Simulation summary

When NiTl2O4 (Pnma) is calculated with DFT-r2SCAN, the maximum spin magnetic moment on a single atom is 1.640 μ_B. When AuGaSe2 (R3m) is calculated with MACE-MPA-0 (machine-learned potential) (remark: without LO-TO splitting), the highest-frequency Γ mode without LO–TO splitting is 218 1/cm. We ran DFT-PBEsol on CrCS (Pmn21) (+1.6% biaxial strain in the (001) plane) and found that its maximum first-shell S–neighbour separation r_max is 1.720 angstrom and its strain perpendicular to the (001) plane is -0.880 %. We ran DFT-PBEsol on ordered Sc0.25In0.75N (Pm) and found that its volume per atom is 15.2 Å^3/atom. We ran DFT-PBE on LiBiTi2O6 (P4/mmm) (on the lattice of LiBiHf2O6) and found that its calculated band gap is 1.59 eV. When MnCd2ZnO4 (P3m1) is calculated with PW91, the net spin moment is 0.60 μB/atom. When TiNbSi2 (Pmmm) (-1.5% axial strain in the [010] direction) is calculated with DFT (LDA), the calculated band gap is 0.00 eV. We ran DFT-PBE on CrFeO3 (R32) (biaxially strained by +0.75% in the (11-20) plane) and found that its volume per atom is 10.0 Å^3/atom. We ran PET-OMat-S (machine-learned potential) on HfTiMo2Si4 (Pm) and found that its formation enthalpy is -0.50 eV atom⁻¹. We ran HSEsol on Ca2ZrSnO6 (P4/mmm) and found that its calculated band gap is 4.09 eV. When WReS3Te (P21/m) is calculated with rVV10, the incompressibility is 47 GPa. When CuAlCr4S8 (F-43m) is measured, the ordered moment is 2.2 μB (for Cr, 2 K, powder neutron diffraction). When CuAlCr4S8 (F-43m) is calculated with rSCAN, the maximum spin magnetic moment on a single atom is 3.049 μ_B. When Mo4SSe7 (P3m1) (-1% biaxial strain in the (0001) plane) is calculated with GFN1-xTB (tight binding) (remark: doubtful: it relaxed to a cell whose proportions differ from the given one's by over 8%), the hole effective mass (harmonic mean over directions) is 1.480 m0, the strain-induced change in total energy is 1.976 meV atom⁻¹ and the mean in-plane stress σ∥ (positive = tensile) is -1.614 GPa. Measurements on AlN (F-43m) find a band gap of 5.34 eV (zincblende). We ran PBE0 on zinc blende aluminium nitride and found that its calculated band gap is 5.28 eV. When Au2SiS3 (Cc) is calculated with PET-OMat-S (machine-learned potential) (remark: without LO-TO splitting), the highest-frequency Γ mode without LO–TO splitting is 518 1/cm. When magnesium monosulfide (MgS) (P3m1) (biaxially strained by +2% in the (0001) plane) is calculated with PET-OMat-S+D3(BJ) (machine-learned potential), the strain-induced change in total energy is 5.447 meV atom⁻¹ and the mean in-plane stress σ∥ (positive = tensile) is 1.920 GPa.